Simulation summary

OFR2 gives rocksalt stannous telluride [Fm-3m, #225] an atomic volume of 31.3 Å^3/atom. As measured, it has a volume of 31.11 Å³/atom (diffraction).

DD-RSH-CAM predicts that C26H18N4Ni [Cmc21, #36] (under an applied pressure of 3 GPa) has a theoretical lowest direct bandgap of 2.614 eV.

DFT-PBEsol predicts that Fe5GaCd2 [P4/mmm] (on the lattice of Fe5GaAl2) has a mean density of states in a window of roughly ±0.4 eV centred on EF of 0.852 states/eV per atom, a spin polarization near the Fermi level of -37.51 % and a largest atomic spin magnetic moment of 2.433 μ_B.

HSE06+D3 gives Ge2H4O2SSe [Pc, #7] an electron effective mass of 0.69 m0.